DFT results

rigid-ion Morse (force field) run on ZrO2 (P42/nmc), -1.5% biaxial strain in the (001) plane (remark: doubtful) finished: volume per atom = 10.7 Å³/atom [measured: unstrained ZrO2 (P42/nmc): volume 11.16 Å³/atom (diffraction)]
HSE06@PBE run on ordered LiTa0.5Nb0.5O3 (Pmm2, orthorhombic) finished: computed lowest direct band-gap energy E_dir = 3.986 eV
PBE run on Ga6P5As (P3m1, trigonal) finished: volume per atom = 21.3 Å³/atom
r2SCAN run on ordered Ta0.2Nb0.8N (C2/m, monoclinic) finished: a-axis length = 10.41 Å, b-axis length = 3.066 Å, c-axis lattice parameter = 7.763 Å, density ρ = 9.542 g/cc, nearest-neighbor distance averaged over all atoms = 2.165 Å, β (conventional cell) = 119.0 °
r²SCAN+D3(BJ) run on Mo3TiS8 (molybdenum titanium sulfide) (P-6m2, hexagonal) finished: formation energy per atom = -1.13 eV atom⁻¹
r2SCAN run on delta′-NbN (P63/mmc, hexagonal), +3% [0001] uniaxial strain finished: DOS within ~0.2 eV of EF = 0.179 states/eV per atom, avg. Fermi velocity vF = 3.687 10⁵ m/s, total energy per atom referenced to zero strain = 17.51 meV/atom, tension-positive uniaxial stress = 17.19 GPa
PBE run on Hf3TiO8 (P4/mmm), on the lattice of Hf3ZrO8 (remark: doubtful) finished: harmonic mean of the directional hole effective masses = 0.661 m₀
LDA run on ordered Zr0.5Ti0.5CoAs (P-4m2, tetragonal) finished: harmonic mean of the directional hole effective masses = 1.106 m₀, Voigt–Reuss–Hill shear modulus = 97.02 GPa, Hill Young's modulus EH = 247.6 GPa, elastic constant C11 = 315.2 GPa, elastic constant C12 = 121.2 GPa